First-principles data

According to PBEsol, Li4TeS3 in P1 (remark: doubtful) has a one-third of the trace of the high-frequency dielectric tensor of 7.934 and a n∞ (orientational average) of 2.817.

According to MACE-MPA-0 (machine-learned potential), ZnCdAl4O8 in C2/m has a formation energy per atom of -2.51 eV atom⁻¹.

At the PBEsol level, Cd3Sn3BiAs2Sb3 in Cm shows an electronic density of states near the Fermi level (within about 0.4 eV) of 0.179 states/eV per atom, a G_VRH of 14.27 GPa, an E_VRH of 38.48 GPa, a highest Gamma-point phonon wavenumber of the calculated cell of 222.5 cm-1, a ΔE_mix vs. R3m CdSnAsSb and R3m CdSnBiSb of -3.227 meV/atom and a Poisson's ratio νH in the Hill approximation of 0.349.

In the lab, YC2 (I4/mmm) shows a volume of 13.95 Å³/atom (diffraction). According to BEEF-vdW, YC2 in Cmmm (remark: doubtful: the cells may differ in a second way, such as a distortion that only some of them made, so their differences needn't come from the stated change) has a cell volume per atom of 11.1 Å³/atom.

At the MACE-MPA-0+D3(BJ) (machine-learned potential) level, MgOBr in C2/m shows a cell volume per atom of 17.0 Å³/atom.

At the MACE-MPA-0 (machine-learned potential) level, In4Si3GeO14 in Pm (remark: without LO-TO splitting) shows a highest optical phonon frequency at Γ of 989 cm-1.

At the LDA level, InAl6P4Sb3 in Cm (remark: doubtful: it includes the strain energy of another functional's geometry) shows a formation energy per atom of -0.32 eV atom⁻¹.

According to r2SCAN+rVV10, HfSn4Se9Te in P3m1 has a cell volume per atom of 26.7 Å³/atom.

Experimentally, Cs2HfF6 (P-3m1) has a volume of 19.65 Å³/atom (diffraction). According to HSE06, Cs2HfF6 in Fm-3m has a cell volume per atom of 22.8 Å³/atom.

According to BEEF-vdW, InGaSTe in P-3m1 (-1.5% biaxial strain in (0001), no Poisson relaxation) has a wavenumber of the lowest-lying optical phonon at the Brillouin zone centre (negative if imaginary) of 18.75 cm-1.

According to PET-MAD-S 1.6 (machine-learned potential), InAl2P2As in P3m1 has a formation energy per atom of -0.55 eV atom⁻¹.

According to LDA, Sr2Mg2SeS3 in Pmm2 has a cell volume per atom of 22.7 Å³/atom.